Simulation summary

A15 Ta3Sn, biaxially strained by +1% in the (110) plane by DFT (PBEsol) → V/N 18.3 A^3/atom [experimental value: unstrained Ta3Sn (Pm-3n): volume 18.36 Å³/atom (diffraction)]